Calculated properties

At the evGW@r2SCAN level, CsKTi₂O₁₂I₂ [C2] (+2.4% biaxial strain in the (001) plane) shows a calculated E_g of 5.58 eV.

At the HISS level, fluorite-type AuIn₂ (+5.4% shear strain between [001] and [110]) shows a calculated E_g of 0.00 eV. In experiments on unstrained AuIn2 (Fm-3m), the band gap is 0 eV (a metal, no gap).

At the r2SCAN meta-GGA level, La2CuAu3Pb4 [P-4m2] shows a calculated E_g of 0.00 eV.

At the SCAN level, Ag3AsO4 [R3c] shows a calculated E_g of 0.27 eV. In the lab, Ag3AsO4 (P-43n) shows a band gap of 1.6 eV (powder).

According to r2SCAN+D3(BJ), TiNb3S4Se4 [P3m1] (at 6 GPa) has a calculated E_g of 0.00 eV.

According to rVV10, SrMnBi₂ [I4̄m2] (at 6 GPa) has a calculated E_g of 0.00 eV.

At the HSEsol level, AgGa₂PSe₂ [I4̄m2] (+1% biaxial strain in the (001) plane) shows a calculated E_g of 1.13 eV.

According to vdW-DF, PbZrSi₂O₇ [C2] (on the lattice of CaZrSi2O7) has a calculated E_g of 3.97 eV.